Computed values

monoclinic AgPbInS3 in Cm was studied in HISS+SOC, where its calculated minimum vertical band gap equals 2.876 eV.
Within DFT-LDA, TaWS3Se in P3m1 is found to have a ΔHf of -0.99 eV atom⁻¹.
Within r²SCAN, trigonal V6Sn2O in P-3m1 is found to have a ρ(300 K) of 75.9 uOhm cm.
Within PET-OMat-S (machine-learned potential), orthorhombic ordered Mg0.75Hg0.25S in Cmmm is found to have a min. optical phonon freq. at Γ (imag. as negative) of 59.25 cm⁻¹.
tetragonal ordered PbS0.5Se0.5 in I41/amd (at 3 GPa) was studied in HSE, where its calculated minimum vertical band gap equals 0.590 eV. Experiment gives PbS0.5Se0.5 (alloy, Fm-3m) at ambient pressure a band gap of 0.33 eV (300 K).
Within TPSS, cubic perovskite BaMoO3 (ε_biax = +2.4% in the (001) plane) is found to have a near-Fermi-level density of states (DOS, window half-width ≈ 0.2 eV) of 0.414 states/eV per atom and a half-trace of the in-plane stress tensor (compression negative) of 7.652 GPa.
Within DFT-LDA, Ga2S3 in Imm2 (-0.5% biaxial strain in the (001) plane) is found to have a cell volume per atom of 20.5 Å^3/atom. Experimentally, unstrained Ga2S3 (Cc) has a volume of 21.34 Å³/atom (294 K, diffraction).
cubic NaLiSeO4 in F-43m was studied in GGA-PBEsol, where its ΔHf equals -1.30 eV atom⁻¹.
Within r2SCANh, orthorhombic ordered Sc0.25Ga0.25Al0.5N in Cmmm is found to have a calculated electronic band gap of 3.39 eV.
Within HSE, LiScNiGe in F-43m is found to have a calculated minimum vertical band gap of 1.315 eV and a direction-averaged hole mass mh (harmonic mean) of 0.293 m₀.
Within PET-MAD-S 1.6 (machine-learned potential), Cu2HgGeS2Te2 in Fmm2 is found to have a cell volume per atom of 24.2 Å^3/atom.
Within rVV10, Ge2SSeTe2 in P3m1 (on the lattice of Sn2SSeTe2) is found to have an avg. NN distance rNN of 2.813 Å and a ⟨d⟩ from the Ge site to its 6 NNs of 2.966 Å.